Computed values

| Formula | Space group | System | Theory | Remark | Result | experiment |
|---|---|---|---|---|---|---|
| gadolinium orthoferrite (GdFeO₃) | - | - | r2SCAN+rVV10 | with HSE06's ε∞ | highest phonon at Γ with LO-TO splitting 674 cm⁻¹ | - |
| cubic thallium manganese chloride | - | - | vdW-DF3-opt2 | - | lattice constant a 4.952 Å | a = 5.02 Å (G0, cubic perovskite, 330 K) |
| cubic Heusler GaMnNi₂ | - | - | DFT-PBEsol | - | volume 11.6 Å³/atom | - |
| monoclinic Ni₃Ta | - | - | DFT-PBEsol | - | volume 11.9 Å³/atom | Ni3Ta (Pmmn): volume = 12.22 Å³/atom (diffraction) |
| covellite copper monosulfide | P6₃/mmc | - | vdW-DF3-opt2 | - | lattice constant a 3.782 Å; lattice constant c 16.372 Å | a = 3.794, c = 16.341 Å (hexagonal covellite, powder, XRD) |
| alpha-LFP | - | r2SCAN+U relaxed structure | HISS | - | calculated least direct gap 5.73 eV | - |
| rubidium tetrachloroaurate (RbAuCl₄) | C2/c | - | vdW-DF-cx | - | lattice constant a 12.286 Å; lattice constant b 5.841 Å; lattice constant c 9.900 Å; cell angle β 101.53 degrees | b = 5.902 Å (crystal structure determination, on the paper's own axes) |
| barium zinc oxysulfide (BaZnOS) | Cmcm | - | MS2 | - | formation energy -1.89 eV/atom | - |